DFT results

CuPt [P4/mmm, #123], P = 3 GPa
functional: DFT (LDA)
mean Fermi velocity: 4.057 10⁵ m/s

ordered Mg0.25Cd0.5Zn0.25Te [Cm, #8], [100], [010] shear strain component = +4.5%
functional: GLLB-SC
computed band gap: 1.93 eV

CuTaS3 [Amm2, #38]
functional: DFT-PBEsol
density of states within about 0.2 eV of the Fermi level: 0.410 states/eV per atom

scandium phosphate (ScPO4) [I-4, #82], biaxially strained by +2.4% in the (001) plane
functional: DFT-r2SCAN
computed band gap: 5.55 eV
experimental value: unstrained ScPO4 (I41/amd): optical gap = 7.0 eV (single crystal, excitonic)

KNaBr2 [P-3m1]
functional: DFT (LDA)
remark: doubtful: it includes the strain energy of another functional's geometry
formation energy: -1.85 eV/atom

Fe4SbAs [P4mm], -3.6% biaxial strain in the (110) plane, other dimensions held
functional: DFT-PBEsol
mean distance to the nearest neighbour: 2.372 Å
shortest distance from Fe to its first shell of neighbours: 2.348 Å
longest distance from Fe to its first shell of neighbours: 2.640 Å

HfTi2VO8 [Cm, #8]
functional: PBE+U
electron effective mass: 2.54 m_e

Y3LuO6 [R3], +3.6% biaxial strain in the (0001) plane, other dimensions held
functional: DFT-PBE
remark: doubtful
energy relative to the unstrained cell: 40.60 meV/atom

In4TeSe2S [P3m1]
functional: PBE+D3(BJ)
volume: 30.1 Å³/atom

rutile TiO2 [P42/mnm], +1.5% uniaxial strain along [001]
functional: GFN1-xTB (tight binding)
volume: 9.3 Å³/atom
experimental value: unstrained TiO2 (P42/mnm): volume = 10.41 Å³/atom (diffraction)

MoSSe [P-6m2, #187], P-6m2-ordered, unlike-pair fraction 30%
functional: HSE06@PBE
computed band gap: 1.20 eV
experimental value: MoSSe (Janus 1H monolayer, P3m1): optical gap = 1.75 eV (monolayer, 77 K, photoluminescence)

Mo2Co [Fm-3m], at 8 GPa
functional: AM05
volume: 14.6 Å³/atom